DFT results

GeHfZn2 (space group P4/mmm, #123) by DFT-PBEsol -> crystal density 10.04 g/cc, mean nearest-neighbour distance 2.763 Å, a-axis length 3.907 Å, c lattice constant 4.140 Å, avg. NN distance at the Ge site (12 neighbors) 2.818 Å
Ti4HCl (space group P2/m) by DFT-PBE -> crystal density 4.395 g/cc, mean nearest-neighbour distance 2.255 Å, a-axis length 5.205 Å, cell length b 3.012 Å, c lattice constant 5.498 Å, conventional-cell β 92.63 deg
CuRu (space group P-6m2, #187) by DFT-PBEsol -> crystal density 10.78 g/cc, mean nearest-neighbour distance 2.608 Å, a-axis length 2.608 Å, c lattice constant 4.304 Å, avg. NN distance at the Cu site (12 neighbors) 2.617 Å
Mg3PbSe2Te2 (space group Cm, #8) by DFT-PBEsol -> crystal density 4.671 g/cc, mean nearest-neighbour distance 2.670 Å, a-axis length 15.73 Å, cell length b 4.381 Å, c lattice constant 7.477 Å, conventional-cell β 107.0 deg
cubic GeSe by DFT-PBE -> crystal density 5.547 g/cc, mean nearest-neighbour distance 2.831 Å, a-axis length 5.662 Å, avg. NN distance at the Se site (6 neighbors) 2.831 Å [measured: a = 5.73 Å (high-temperature cubic B1); GeSe (orthorhombic, Pnma): density 5.52 g/cm³]
anti-Th3P4-type Bi3La4 by DFT (LDA) -> crystal density 8.736 g/cc, mean nearest-neighbour distance 3.230 Å, a-axis length 9.652 Å, avg. NN distance at the La site (9 neighbors) 3.463 Å
AsCoPPd (space group Pmm2, #25) by DFT (r2SCAN) -> crystal density 7.765 g/cc, mean nearest-neighbour distance 2.350 Å
Cd2AuAg (space group Fm-3m) by DFT (LDA) -> crystal density 12.58 g/cc, mean nearest-neighbour distance 2.832 Å, a-axis length 6.539 Å, avg. NN distance at the Cd site (8 neighbors) 2.832 Å [measured: a = 6.646 Å (Heusler, 24.82 Ag, 25.11 Au, 50.07 at.% Cd)]
CuZn3O4 (space group Cm) by DFT-PBEsol -> crystal density 5.726 g/cc, mean nearest-neighbour distance 1.956 Å, a-axis length 11.86 Å, cell length b 3.210 Å, c lattice constant 5.591 Å, conventional-cell β 118.1 deg
Cd3HgS5Zn (space group Cm, #8) by DFT-PBEsol -> crystal density 5.370 g/cc, mean nearest-neighbour distance 2.444 Å, a-axis length 21.12 Å, cell length b 4.042 Å, c lattice constant 5.748 Å, conventional-cell β 105.8 deg
rhombohedral LiNbO3 (space group R3c, #161) by DFT-PBEsol -> crystal density 4.666 g/cc, mean nearest-neighbour distance 1.917 Å, a-axis length 5.134 Å, c lattice constant 13.83 Å, minimum pair distance r_min around Nb sites 1.884 Å [measured: density 4.64 g/cm³ (298 K), a = 5.147, c = 13.856 Å (hexagonal axes)]
polar orthorhombic O2Zr by DFT-PBE -> crystal density 5.874 g/cc, mean nearest-neighbour distance 2.077 Å, a-axis length 5.324 Å, cell length b 5.101 Å, c lattice constant 5.130 Å, minimum pair distance r_min around Zr sites 2.047 Å [measured: a = 5.26, b = 5.068, c = 5.077 Å (diffraction, on the paper's own axes); O2Zr (monoclinic, P21/c): density 5.89 g/cm³ (298 K)]
IrNi2PtSi2 (space group P3m1, #156) by DFT (LDA) -> crystal density 12.19 g/cc, mean nearest-neighbour distance 2.321 Å, a-axis length 3.882 Å, c lattice constant 5.852 Å, avg. NN distance at the Ir site (10 neighbors) 2.601 Å
MgS2Sn (space group P-6m2, #187) by rev-vdW-DF2 -> crystal density 2.937 g/cc, mean nearest-neighbour distance 2.508 Å, a-axis length 4.024 Å, c lattice constant 16.70 Å, avg. NN distance at the Mg site (3 neighbors) 2.337 Å
BaSbPO2 (space group P4/mmm) by DFT (r2SCAN) -> crystal density 5.849 g/cc, mean nearest-neighbour distance 2.389 Å, a-axis length 4.283 Å, c lattice constant 4.984 Å, avg. NN distance at the Sb site (4 neighbors) 2.142 Å
Sb2Se2Te (space group R3m, #160) by PBE+D3(BJ) -> crystal density 6.311 g/cc, mean nearest-neighbour distance 2.909 Å, a-axis length 4.110 Å, c lattice constant 28.55 Å, avg. NN distance at the Sb site (6 neighbors) 2.942 Å [measured: a = 4.112, c = 29.495 Å (diffraction)]
AlSi2TaO8 (space group I-4m2) by DFT (LDA) -> crystal density 5.676 g/cc, mean nearest-neighbour distance 1.677 Å, a-axis length 6.219 Å, c lattice constant 5.931 Å, avg. NN distance at the Al site (8 neighbors) 2.090 Å
Al2Se2Te (space group R3m, #160) by PBE+D3(BJ) -> crystal density 4.965 g/cc, mean nearest-neighbour distance 2.596 Å, a-axis length 3.732 Å, avg. NN distance at the Al site (6 neighbors) 2.658 Å
HgMnTe2 (space group P-4m2, #115) by DFT-PBEsol (remark: not the ground state) -> crystal density 6.567 g/cc, mean nearest-neighbour distance 2.725 Å, a-axis length 4.526 Å, c lattice constant 6.304 Å, avg. NN distance at the Mn site (4 neighbors) 2.691 Å
SSe7Sn4 (space group C2, #5) by DFT (r2SCAN) -> crystal density 4.570 g/cc, mean nearest-neighbour distance 2.515 Å, a-axis length 12.01 Å, cell length b 6.104 Å, c lattice constant 12.09 Å, conventional-cell β 119.6 deg
N2NbZr (space group Amm2, #38) by DFT (r2SCAN) -> crystal density 7.794 g/cc, mean nearest-neighbour distance 2.231 Å
GaIn3P4 (space group Cm, #8) by DFT-PBE -> crystal density 4.468 g/cc, mean nearest-neighbour distance 2.485 Å, a-axis length 15.32 Å, cell length b 4.125 Å, c lattice constant 7.148 Å, conventional-cell β 117.7 deg
CdTe (space group P63/mmc, #194) by DFT-PBE -> crystal density 6.850 g/cc, mean nearest-neighbour distance 3.076 Å, a-axis length 4.335 Å, c lattice constant 7.151 Å, minimum pair distance r_min around Cd sites 3.076 Å [measured: CdTe (F-43m): density 5.86 g/cm³ (300 K)]
CuO2Sc (space group P-6m2, #187) by DFT-PBE -> crystal density 4.647 g/cc, mean nearest-neighbour distance 2.123 Å, a-axis length 3.678 Å, c lattice constant 4.286 Å, avg. NN distance at the Sc site (4 neighbors) 2.128 Å
K3NbO8 (space group I-42m) by DFT-PBE -> crystal density 2.938 g/cc, mean nearest-neighbour distance 1.851 Å, a-axis length 6.884 Å, c lattice constant 8.066 Å, first-shell ⟨d⟩ at the K site 2.984 Å [measured: a = 6.79, c = 7.88 Å (K3CrO8 type)]
Al3Ni (space group P-6m2, #187) by DFT-PBEsol -> crystal density 4.084 g/cc, mean nearest-neighbour distance 2.538 Å, a-axis length 2.819 Å, c lattice constant 8.251 Å, avg. NN distance at the Ni site (6 neighbors) 2.444 Å [measured: Al3Ni (Pnma): density 3.957 g/cm³ (X-ray)]
O6SnSr2Ti (space group I4/m, #87) by DFT-PBEsol -> crystal density 5.817 g/cc, mean nearest-neighbour distance 2.093 Å, a-axis length 5.582 Å, c lattice constant 8.023 Å, avg. NN distance at the Ti site (6 neighbors) 1.957 Å
HfO4Sn (space group Cmmm, #65) by DFT (LDA) -> crystal density 8.298 g/cc, mean nearest-neighbour distance 2.058 Å, a-axis length 6.722 Å, cell length b 6.773 Å, c lattice constant 3.176 Å, avg. NN distance at the Sn site (6 neighbors) 2.062 Å
BInNSb (space group Cm, #8) by rVV10 -> crystal density 5.782 g/cc, mean nearest-neighbour distance 1.867 Å, a-axis length 17.80 Å, cell length b 3.170 Å, c lattice constant 5.562 Å, conventional-cell β 106.9 deg
columbite-type O2Sn by DFT-PBE -> crystal density 6.764 g/cc, mean nearest-neighbour distance 2.064 Å, a-axis length 4.789 Å, cell length b 5.825 Å, c lattice constant 5.305 Å, minimum pair distance r_min around Sn sites 2.064 Å [measured: a = 4.714, b = 5.727, c = 5.214 Å (powder, X-ray diffraction, on the paper's own axes); O2Sn (tetragonal, P42/mnm): density 6.9 g/cm³]
AlLa2O6Y (space group P4/mmm, #123) by DFT-PBEsol -> crystal density 6.154 g/cc, mean nearest-neighbour distance 2.105 Å, a-axis length 4.097 Å, c lattice constant 7.872 Å, avg. NN distance at the Y site (6 neighbors) 2.089 Å
RbTi2CP (space group P4mm) by DFT-PBEsol -> crystal density 3.296 g/cc, mean nearest-neighbour distance 2.340 Å, a-axis length 4.038 Å, c lattice constant 6.927 Å, first-shell ⟨d⟩ at the Rb site 3.000 Å